Kr (krypton) (Fm-3m, No. 225), under 6 GPa; r²SCAN+D3(BJ); volume 30.1 Å³ per atom
Ge5Si4C (Imm2), -3% biaxial strain in the (001) plane; PBEsol; volume 18.4 Å³ per atom
NaCaLaBr6 (P3, No. 143); AM05; volume 28.0 Å³ per atom
Li2MgSnTe4 (I-4, No. 82); BEEF-vdW; volume 33.9 Å³ per atom
BiVCl6 (R-3), +1% uniaxial strain along [0001]; PBEsol; volume 24.2 Å³ per atom
Au2MnSiSe4 (I-42m, No. 121); r²SCAN; volume 24.4 Å³ per atom
Sb2Al2NAs3 (P-4m2, No. 115); LDA; volume 23.4 Å³ per atom
Ni2In3 (P-3m1, No. 164); PBEsol; volume 17.3 Å³ per atom [measured: volume = 17.65 Å³/atom (diffraction)]
Pt6ZnSb (P4/mmm, No. 123), (001)-plane biaxial strain: +1.2%; r²SCAN; volume 15.8 Å³ per atom
MnHg3Se4 (P-43m, No. 215), (111)-plane biaxial strain: +1%; N12; volume 28.2 Å³ per atom
La2ScInN (P4/mmm, No. 123); BEEF-vdW; volume 24.6 Å³ per atom
chalcopyrite copper indium ditelluride, -2.25% uniaxial strain parallel to [001]; r²SCAN; volume 30.1 Å³ per atom [measured: unstrained CuInTe2 (I-42d): volume = 29.33 Å³/atom (diffraction)]